Calculated properties

| compound | symmetry | system | method | remark | highest-frequency Γ mode without LO–TO splitting [1/cm] | observed |
|---|---|---|---|---|---|---|
| TiNiAl2 | P4/mmm | - | PBEsol | without LO-TO splitting | 404 | - |
| Ag2GeSSe2 | Imm2 | - | PBEsol | without LO-TO splitting | 279 | - |
| AlSb$_{3}$Nb$_{4}$O$_{16}$ | No. 1 | - | r2SCAN | without LO-TO splitting | 938 | - |
| Li$_{2}$CdSiSeTe$_{3}$ | No. 8 | - | PBEsol | without LO-TO splitting | 400 | - |
| ScCuSnS$_{3}$ | No. 11 | - | r2SCAN | without LO-TO splitting | 304 | - |
| ZrOsGa | P-62m | - | SevenNet-l3i5 (machine-learned potential) | without LO-TO splitting | 252 | - |
| BaMgIn$_{2}$Ge | No. 44 | - | PBEsol | without LO-TO splitting | 215 | - |
| MgPt2Si | I4/mmm | - | PBEsol | without LO-TO splitting | 331 | - |
| ordered Hf$_{0.25}$Zr$_{0.75}$Ga | No. 8 | - | PET-OMAD-S (machine-learned potential) | without LO-TO splitting | 249 | - |
| CdI2-type vanadium diiodide | - | -1.5% uniaxial strain parallel to [1$\bar{1}$00] | LDA | without LO-TO splitting | 211 | - |
| ordered CdSe$_{0.25}$Te$_{0.75}$ | No. 38 | - | PBEsol | without LO-TO splitting | 166 | - |
| ordered ZnGe$_{0.5}$Si$_{0.5}$As$_{2}$ | No. 82 | - | PET-OMAD-S+D3(BJ) (machine-learned potential) | without LO-TO splitting | 392 | - |
| RbNa2P | Pmmn | on the lattice of CsNa2P | PBEsol | without LO-TO splitting | 218 | - |
| CdI2-type hafnium disulfide | - | (0001) in-plane biaxial strain of +1.5% | PET-OMat-S+D3(BJ) (machine-learned potential) | without LO-TO splitting | 330 | unstrained HfS2 (P-3m1): highest zone-centre phonon 338 cm⁻¹ (Raman at room temperature) |
| ordered MgS$_{0.25}$Se$_{0.5}$Te$_{0.25}$ | No. 115 | -1.6% uniaxial strain parallel to [110] | PBEsol | without LO-TO splitting | 338 | - |
| tantalum arsenide (TaAs) | No. 109 | +1.5% uniaxial strain parallel to [001] | PBEsol | without LO-TO splitting | 257 | unstrained TaAs (non-centrosymmetric body-centred tetragonal, I41md): highest zone-centre phonon 260.9 cm⁻¹ (single crystal, 300 K, polarized Raman scattering) |
| chalcopyrite magnesium silicon arsenide | - | (001) in-plane biaxial strain of -1.5% | PBEsol | without LO-TO splitting | 389 | - |
| VMnIrNi | No. 47 | +2% uniaxial strain parallel to [100] | PBEsol | doubtful; without LO-TO splitting | 263 | - |
| FeCo$_{3}$Pd$_{2}$ | No. 10 | - | r2SCAN | without LO-TO splitting | 284 | - |
| ordered Cs$_{0.25}$Rb$_{0.25}$K$_{0.5}$I | No. 10 | - | r2SCAN | without LO-TO splitting | 112 | - |
| Y2Ga2AlN5 | R-3m | on the lattice of Y2Sc2AlN5 | HSE06 | without LO-TO splitting | 648 | - |
| NbAl5 | P6322 | - | PET-MAD-S 1.6 (machine-learned potential) | without LO-TO splitting | 361 | - |
| ordered LiCl$_{0.5}$Br$_{0.5}$ | No. 115 | at 1 GPa | r²SCAN+D3(BJ) | without LO-TO splitting | 409 | - |
| Zr$_{2}$VMo | No. 225 | - | MACE-MPA-0 (machine-learned potential) | not the ground state; without LO-TO splitting | 158 | - |